DFT results

ordered CdSe₀.₅Te₀.₅ (P-4m2, No. 115), (001) biaxial strain, ε_∥ = +3%, ε_⊥ = 0
functional: HSE06@PBE
computed band-gap energy: 1.10 eV

HfNBr (Pmmn, No. 59), pressure: 8 GPa
functional: GW (G₀W₀@PBE)
computed band-gap energy: 3.22 eV

Ba2BiTaO6 (C2/m)
functional: HSE06+D3(BJ)-ATM
computed band-gap energy: 3.48 eV
experiment: Ba2BiTaO6 (R-3): band gap 3.2 eV (film, 40 nm, optical absorption)

AlB₂N₃ (Cmc2₁, No. 36), biaxial ε_∥ = -1.6%, (010) plane
functional: GGA-PBE
computed band-gap energy: 3.83 eV